When Ga substituting for Si (site 1 of 4) in HfSiC2 in Cm (1 in 12) is calculated with TPSS (remark: doubtful: it includes the strain energy of another functional's geometry), the substitution energy is 1.44 eV.
We ran r²SCAN on the (001) surface of Sr2MnO4 in I4/mmm (6.3 Å film) (remark: not the ground state; doubtful) and found that its density of states within about 0.2 eV of the Fermi level is 0.041 states/eV per atom and its spin polarisation near the Fermi level is 56.98 %.
When a PbAs2O6(11-20) slab in P-31m, #162 (10.0 Å slab) is calculated with HSE, the electron affinity is 4.05 eV.
When a two-dimensional (2D) nanosheet of orthorhombic GeSe (4L) is calculated with optB88-vdW, the ionization energy is 4.76 eV. When GeSe (orthorhombic layered, Pnma) is measured, the ionisation energy is 5.48 eV (XPS).
We ran PET-OMat-S (machine-learned potential) on AlBPN in Pmc2_1, #26 and found that its volume is 11.7 Å³ per atom.
We ran HSEsol on an InTe-I(100) slab (8.6 Å slab) and found that its electron affinity is 4.49 eV.
We ran DFT-LDA on a cubic ZnSe(110) slab (18.3 Å slab) and found that its electron affinity is 4.61 eV. Experimentally, it has an electron affinity of 4.12 eV ((110) face, photoemission ionisation energy minus band gap).
When the Se_Cl defect in CaHCl in P6_3/mmc, #194 (substitution level 1/8) is calculated with GGA-PBE, the lattice constant a is 3.883 Å, the lattice constant c is 8.071 Å, the mean distance from the doped site to its 12 nearest neighbours is 3.019 Å and the change in volume per atom is 0.635 %.
We ran GGA-PBE on Cu3VSe2S2 in Cmm2, #35 and found that its theoretical band gap is 0.86 eV.
When Cs4Sn3PbF12 in Im-3m, #229 is calculated with SevenNet-0 (machine-learned potential), the volume is 22.5 Å³ per atom.
When a BaSnO2(010) slab in P2_1/c, #14 (5.5 Å slab) is calculated with GGA-PBEsol, the surface energy is 0.24 J/m².
When Ti3VCo8Sn4 in Pm-3m, #221 is calculated with WC (remark: doubtful: it includes the strain energy of another functional's geometry), the formation energy is -0.35 eV per atom.
When an ordered Ba0.5Ca0.5Si2(110) slab in C222_1, #20 (13.0 Å slab) is calculated with WC, the work function is 2.42 eV.
We ran HSE on a Cd2Hg3SeTe4(100) slab in Imm2, #44 (9.1 Å slab) and found that its ionization energy is 5.58 eV.
We ran HSE on an ordered AlP0.4As0.6(100) slab in I-4m2, #119 (4.0 Å slab) and found that its electron affinity is 3.41 eV.
When GaAlNAs in P3m1, #156 is calculated with GGA-PBEsol, the lattice constant a is 3.566 Å, the lattice constant c is 5.988 Å, the density is 4.674 g/cm³, the mean distance to the nearest neighbour is 2.060 Å and the shortest distance between two atoms is 1.881 Å.
We ran PET-OMat-S+D3(BJ) (machine-learned potential) on the neutral K_i defect in ordered KBr0.75Cl0.25 in Im-3m, #229 (32-atom simulation cell, with respect to the elemental phases) and found that its formation energy is 1.46 eV.
We ran DFT-LDA on CsBa2 in P6_3/mmc, #194 and found that its theoretical band gap is 0.00 eV.
When the Ag_Li defect in LiRuGa2 in Fm-3m, #225 (substitution level 1/8) is calculated with DFT-LDA (remark: doubtful: it includes the strain energy of another functional's geometry), the substitution energy is 1.10 eV.
We ran HSE06@PBE on a slab model of the (100) surface of Ga2O3 (thickness t ≈ 12 Å) and found that its electron affinity is 4.42 eV.
When the S_N defect (next to 4 Ga) in Ga2AlN3 in P3m1, #156 (+4.5% (0001) biaxial strain ({111} of the parent cubic lattice), 1 out of 12 replaced) is calculated with MS2, the theoretical widest gap near the Fermi level is 1.502 eV and the theoretical gap between filled and empty levels is 0.000 eV. When Ga2AlN3 (alloy, P63mc) is measured, the band gap is 4.09 eV (film, photoluminescence peak).
When the (10-10) surface of Cu2GaAlO4 in P-3m1 (7.6 Å film) is calculated with GGA-PBEsol, the electron affinity is 4.06 eV.
When a neutral H interstitial in Zn4SnSiO8 in I-4 (28-atom cell, from the pure elements) is calculated with TPSS (remark: doubtful: it includes the strain energy of another functional's geometry), the formation energy is 0.87 eV.
When ordered ZnS0.5Se0.5 in P6_3mc, #186 is calculated with GGA-PBE, the theoretical smallest direct gap is 1.376 eV.